DFT results

| crystal | space group | method | remark | E_form [eV per atom] | measured |
|---|---|---|---|---|---|
| SnSi2CGe2 | #156 | DFT-PBEsol | - | 0.27 | - |
| W3TiSi2C6 | #157 | DFT (LDA) | doubtful: it includes the strain energy of another functional's geometry | 0.30 | - |
| YScAlInN4 | Pmm2 | PET-MAD-S 1.6 (machine-learned potential) | - | -1.22 | - |
| WGeSi | #107 | MACE-MPA-0 (machine-learned potential) | - | -0.13 | - |
| W2Mo | #65 | MACE-MPA-0 (machine-learned potential) | - | 0.00 | - |
| cubic double perovskite barium zinc tungstate | - | WC | - | -2.52 | - |
| NbS2Cl2 | C2/m | DFT (LDA) | doubtful: it includes the strain energy of another functional's geometry | -1.27 | - |
| ZrGe2Si3N8 | Pm | DFT (LDA) | doubtful: it includes the strain energy of another functional's geometry | -1.07 | - |
| HfTaSi | #38 | DFT-PBEsol | doubtful: it includes the strain energy of another functional's geometry | -0.37 | - |
| ordered Hg0.6Zn0.4Se0.4Te0.6 | #160 | DFT-PBE | - | -0.30 | - |
| ordered GeS0.25Se0.75 | #6 | DFT (LDA) | doubtful: it includes the strain energy of another functional's geometry | -0.24 | - |
| anti-CdCl2-type cesium monoxide | - | PBEsol+D3(BJ) | doubtful: it includes the strain energy of another functional's geometry | -1.18 | formation enthalpy = -1.195 eV/atom (298 K, thermochemical tables) |
| La2ScAlO6 | I4/m | SevenNet-0 (machine-learned potential) | - | -3.43 | - |
| CoNiSi4 | #12 | DFT-PBE | doubtful: it includes the strain energy of another functional's geometry | -0.43 | - |
| CdZn5S4Te2 | #8 | PBE+D3(BJ) | doubtful: it includes the strain energy of another functional's geometry | -0.63 | - |
| ordered Ba1.5Sr0.5S3 | #44 | DFT (r2SCAN) | - | -1.92 | - |